Q: What does r2SCAN give for ZrV2Ga4 (space group No. 139)?
A: The enthalpy of formation is -0.50 eV per atom.

Q: What does r²SCAN+rVV10 give for Sr2(O2)Cl2 (space group No. 12)?
A: The enthalpy of formation is -2.45 eV per atom.

Q: What does PBEsol give for CaTb2Mg2Ni3 (space group No. 8)?
A: The enthalpy of formation is -0.21 eV per atom.

Task: estimate the r2SCAN result for LiReN2 (space group P63/mmc).
Answer: enthalpy of formation -0.67 eV per atom

Task: estimate the PBE result for NaTl2O2F3 (space group No. 59).
Answer: enthalpy of formation -1.49 eV per atom

Q: What does r2SCAN give for Cu2Zn8S9 (space group No. 156)?
A: The enthalpy of formation is -0.84 eV per atom.

Task: estimate the r²SCAN+rVV10 result for geversite (platinum diantimonide).
Answer: enthalpy of formation -0.53 eV per atom
Measurements on PtSb2 (Pa-3) find a formation enthalpy of -159.6 kJ/mol (powder, high-temperature direct synthesis calorimetry).

Task: estimate the r2SCAN result for Bi2ClF5 (space group No. 71).
Answer: enthalpy of formation -2.35 eV per atom

Q: What does r²SCAN+rVV10 give for rock-salt RaSe (space group Fm-3m)?
A: The enthalpy of formation is -2.25 eV per atom.

Q: What does r2SCAN give for BaZn4O5 (space group No. 65)?
A: The enthalpy of formation is -1.83 eV per atom.

Q: What does LDA give for CdP2O6 (cadmium metaphosphate) (space group No. 82)?
A: The enthalpy of formation is -2.20 eV per atom.

Task: estimate the r2SCAN result for AcCuS2 (space group No. 14).
Answer: enthalpy of formation -1.70 eV per atom

Task: estimate the r2SCAN result for Pt3Ga2Al4 (space group No. 164).
Answer: enthalpy of formation -0.86 eV per atom

Task: estimate the PBE result for ThGe (space group Fm-3m).
Answer: enthalpy of formation -0.77 eV per atom

Q: What does r²SCAN+rVV10 give for Lu2HgS4 (space group No. 62)?
A: The enthalpy of formation is -1.71 eV per atom.

Task: estimate the r2SCAN result for K2PbP4O12 (space group No. 82).
Answer: enthalpy of formation -2.34 eV per atom